Task: estimate the PET-OMAD-S (machine-learned potential) result for rhombohedral Bi5As3 in No. 160.
Answer: B_0 42 GPa

Task: estimate the r²SCAN result for tetragonal BaAl2TiO6 in No. 123.
Answer: calculated bandgap energy 0.60 eV

Q: What does MACE-MPA-0 (machine-learned potential) give for orthorhombic VCr3B3C in No. 38 (biaxially strained by +0.8% in the (001) plane)?
A: The strain energy E_s is 2.186 meV/atom and the half-trace of the in-plane stress tensor (compression negative) is 5.287 GPa.

Q: What does LDA give for NbSnSe2Te2 in P-6m2 (at 3 GPa)?
A: The DOS near E_F (about ±0.2 eV) is 0.498 states/eV per atom.

Task: estimate the GGA-PBEsol result for Si2GeSn in Cm (+0.5% uniaxial strain along [100]).
Answer: volume 23.7 Å³ per atom

Task: estimate the GFN1-xTB (tight binding) result for diamond-cubic germanium in No. 227.
Answer: isotropic shear modulus μ (Hill approximation) 33.76 GPa, Young's modulus E in the Hill approximation 87.15 GPa, C11 104.9 GPa, C12 51.70 GPa, C44 39.58 GPa and Hill-averaged Poisson ratio 0.291
Experiment gives it a shear modulus of 52 GPa (300 K, sqrt(C44(C11-C12)/2) from single-crystal constants), a Young's modulus of 133 GPa (polycrystal, 298 K), a C11 of 128.5 GPa (300 K), a C12 of 48.26 GPa (diamond, single crystal, 298 K), a C44 of 66.8 GPa (single crystal, 298 K) and a Poisson's ratio of 0.27 (diamond, 300 K).

Task: estimate the GGA-PBEsol result for Rb6AuCuO2 in P-6m2 (+3.6% biaxial strain in the (0001) plane, other dimensions held).
Answer: calculated min. direct gap 0.964 eV

Q: What does GGA-PBE give for wurtzite indium(III) nitride in No. 186?
A: The volume is 16.1 Å³ per atom.
Measurements on InN (P63mc) find a volume of 15.39 Å³/atom (diffraction).

Q: What does PBE+D3(BJ) give for TiCl4 in P2/c?
A: The volume is 24.8 Å³ per atom.
As measured, TiCl4 (P21/c) has a volume of 29.62 Å³/atom (150 K, diffraction).

Task: estimate the GGA-PBE result for W2AlN3 in Immm (at 4 GPa).
Answer: volume 9.5 Å³ per atom

Q: What does MACE-MPA-0 (machine-learned potential) give for rhombohedral Ta4WC5 in No. 166?
A: The volume is 11.0 Å³ per atom.

Q: What does AM05 give for orthorhombic Ti2CSi in No. 59 (at a pressure of 3 GPa)?
A: The volume is 12.7 Å³ per atom.

Task: estimate the GGA-PBEsol result for rhombohedral ZnIn5 in No. 155 (biaxially strained by -0.5% in the (0001) plane) (remark: doubtful).
Answer: strain energy E_s 0.308 meV/atom

Task: estimate the LDA result for orthorhombic germanium(II) sulfide.
Answer: electron effective mass 0.25 m₀

Task: estimate the PBE+D3(BJ) result for trigonal ZrPCl in No. 156 (biaxially strained by -0.8% in the (0001) plane).
Answer: calculated min. direct gap 1.831 eV

Task: estimate the rVV10 result for rhombohedral ReNa2Cl6 in No. 148 (lattice parameters set to ReAg2Cl6 values).
Answer: softest optical mode frequency at q = 0 (negative if unstable) 56.98 cm-1

Task: estimate the GGA-PBE result for OsSnO in Pmn21 (+1.2% biaxial strain in the (001) plane).
Answer: calculated bandgap energy 0.35 eV

Q: What does GGA-PBE give for tetragonal YNi2B2C (yttrium nickel borocarbide) in No. 139 (at a pressure of 3 GPa)?
A: The lattice parameter a is 3.527 Å, the unit-cell parameter c is 10.34 Å, the crystal density is 6.193 g cm⁻³, the mean nearest-neighbour distance is 1.853 Å, the minimum first-shell distance around B is 1.491 Å and the maximum first-shell bond length around boron is 1.491 Å.
As measured, YNi2B2C (I4/mmm) at ambient pressure has a = 3.527, c = 10.553 Å (100 K).

Task: estimate the GGA-PBEsol result for orthorhombic Zn3SeTe2 in No. 44.
Answer: volume 26.0 Å³ per atom

Q: What does PBE+U give for rhombohedral Ba3MnIrO6 in No. 167?
A: The formation enthalpy is -2.43 eV atom⁻¹.

Task: estimate the GGA-PBEsol result for a nanosheet of ScInSe2Te.
Answer: calculated bandgap energy 0.30 eV

Q: What does SCAN give for rock-salt NaCl in Fm-3m (at 3 GPa)?
A: The volume is 20.0 Å³ per atom.
Experiment gives NaCl (Fm-3m) at ambient pressure a volume of 22.43 Å³/atom (diffraction).

Task: estimate the rigid-ion Morse (force field) result for reidite (ZrSiO4) in I41/a (+1% biaxial strain in the (100) plane).
Answer: volume 10.1 Å³ per atom
In the lab, unstrained ZrSiO4 (I41/a) shows a volume of 9.81 Å³/atom (diffraction).

Q: What does HSE06 give for tetragonal Sr2RuNbO6 in No. 87 (biaxially strained by -1.5% in the (001) plane)?
A: The net magnetic moment μ is 0.10 μ_B/atom.

Q: What does PBE+U give for orthorhombic Mn2GeO5 in No. 36?
A: The net magnetic moment μ is 1.00 μ_B/atom.

Q: What does GGA-PBEsol give for cubic MgCdIn4O8 in No. 216 (-3% uniaxial strain parallel to [110])?
A: The strain energy E_s is 5.782 meV/atom and the uniaxial stress (tension positive) is -4.449 GPa.

Task: estimate the GGA-PBE result for hexagonal LuFeO3 in No. 185 (-0.8% uniaxial strain parallel to [0001]).
Answer: average strain perpendicular to the loading direction 0.278 %

Task: estimate the HSE06 result for Li2NbBiO6 in R3.
Answer: calculated bandgap energy 2.86 eV

Q: What does r2SCAN0 give for Mg2TiSiO6 in R3 (at 6 GPa)?
A: The calculated bandgap energy is 6.27 eV.

Q: What does GFN1-xTB (tight binding) give for rhombohedral WCo2Ni2Si7 in No. 160 (biaxially strained by -0.5% in the (0001) plane) (remark: doubtful: it relaxed to a cell whose proportions differ from the given one's by over 8%)?
A: The volume is 15.4 Å³ per atom.

Task: estimate the GGA-PBEsol result for monoclinic Mg2Zn3O5 in No. 8 (+4.5% shear deformation between [010] and [001]).
Answer: directionally averaged hole effective mass (harmonic mean) 0.771 m₀, strain energy E_s 2.711 meV/atom and stress in shear 1.632 GPa

Q: What does GGA-PBE give for berlinite AlPO4 in P3221 (at 5 GPa)?
A: The lattice parameter a is 4.815 Å, the unit-cell parameter c is 10.85 Å, the crystal density is 2.787 g cm⁻³, the mean nearest-neighbour distance is 1.581 Å, the minimum first-shell distance around O is 1.546 Å and the maximum first-shell bond length around oxygen is 1.548 Å.
In the lab, AlPO4 (berlinite (trigonal), P3121) at ambient pressure shows a = 4.943 Å. In the lab, AlPO4 (berlinite, P3121) at ambient pressure shows a density of 2.62 g/cm³ (298 K).